Crystal, Symmetry, Theory, Remark, Result, lab value
tetragonal MnFeAs, -, r²SCAN, the magnetic order is undecided, largest local moment 3.85 μ_B; saturation magnetization 0.74 T; unsigned degree of spin polarisation at E_F 54 %; magnetic energy difference ΔE = E_other − E_FM (lowest-energy other order) -117 meV per magnetic atom, "ordered moment 3.6 μB (Cu2Sb type, for Mn, M(II) site, mainly Mn)"
Y3NiSi3, C2/m, r²SCAN, the magnetic order is undecided, largest local moment 0.11 μ_B; saturation magnetization 0.05 T; unsigned degree of spin polarisation at E_F 23 %, -
MgMn4N5, R-3m, r²SCAN, -, largest local moment 3.38 μ_B; saturation magnetization 0.00 T; unsigned degree of spin polarisation at E_F 0.00 %; magnetic energy difference ΔE = E_other − E_FM (lowest-energy other order) -98 meV per magnetic atom, -
Ca3Mn2Si4O14, "C2/c, No. 15", r2SCAN+U, the magnetic order is undecided, largest local moment 3.33 μ_B; saturation magnetization 0.34 T; magnetic energy difference ΔE = E_other − E_FM (lowest-energy other order) 0.0 meV per magnetic atom, -
V2SiO4, Pnma, r²SCAN, the magnetic order is undecided, largest local moment 2.24 μ_B; saturation magnetization 0.00 T; magnetic energy difference ΔE = E_other − E_FM (lowest-energy other order) -92 meV per magnetic atom, -
Ti4VN5, "C2/m, No. 12", r²SCAN, -, largest local moment 1.36 μ_B; saturation magnetization 0.00 T; unsigned degree of spin polarisation at E_F 0.00 %; magnetic energy difference ΔE = E_other − E_FM (lowest-energy other order) -49 meV per magnetic atom, -
LiGdAg3Ir3(SO4)8, "P-1, No. 2", r²SCAN, the magnetic order is undecided, largest local moment 6.87 μ_B; saturation magnetization 0.14 T; magnetic energy difference ΔE = E_other − E_FM (lowest-energy other order) 0.0 meV per magnetic atom, -
Ag15MoI2F12, "C2/m, No. 12", r²SCAN, the magnetic order is undecided, largest local moment 2.81 μ_B; saturation magnetization 0.11 T; magnetic energy difference ΔE = E_other − E_FM (lowest-energy other order) -10 meV per magnetic atom, -
Na2CuV2O8, "P21, No. 4", r2SCAN+U, the magnetic order is undecided, largest local moment 0.77 μ_B; saturation magnetization 0.07 T; magnetic energy difference ΔE = E_other − E_FM (lowest-energy other order) 0.0 meV per magnetic atom, -
YWPd6, "P4/mmm, No. 123", r²SCAN, -, largest local moment 0.82 μ_B; saturation magnetization 0.11 T; unsigned degree of spin polarisation at E_F 82 %; magnetic energy difference ΔE = E_other − E_FM (lowest-energy other order) 8 meV per magnetic atom, -
TlFe(CO3)(TeO3), "P1, No. 1", r2SCAN+U+rVV10, -, largest local moment 3.86 μ_B; saturation magnetization 0.00 T; magnetic energy difference ΔE = E_other − E_FM (lowest-energy other order) -19 meV per magnetic atom, -
FeCo5Ge2, "P4/mmm, No. 123", r²SCAN, -, largest local moment 3.04 μ_B; saturation magnetization 1.29 T; unsigned degree of spin polarisation at E_F 13 %; magnetic energy difference ΔE = E_other − E_FM (lowest-energy other order) 78 meV per magnetic atom, -
Li4SrCu3F12, "Im-3, No. 204", r²SCAN, the magnetic order is undecided, largest local moment 0.76 μ_B; saturation magnetization 0.17 T; magnetic energy difference ΔE = E_other − E_FM (lowest-energy other order) 0.0 meV per magnetic atom, -
FeGa2, P4/mmm, r²SCAN, -, largest local moment 2.32 μ_B; saturation magnetization 0.00 T; unsigned degree of spin polarisation at E_F 0.00 %; magnetic energy difference ΔE = E_other − E_FM (lowest-energy other order) -81 meV per magnetic atom, -
Zn30SiTe29, "P1, No. 1", r²SCAN, the magnetic order is undecided, largest local moment 0.19 μ_B; unsigned degree of spin polarisation at E_F 23 %, -
FeO, "C2/m, No. 12", r²SCAN, -, largest local moment 3.30 μ_B; saturation magnetization 0.00 T, "FeO (Fm-3m): ordered moment 4.03 μB (for Fe, for the composition Fe₀.₉₉O, at 8 K, by neutron diffraction, on a powder)"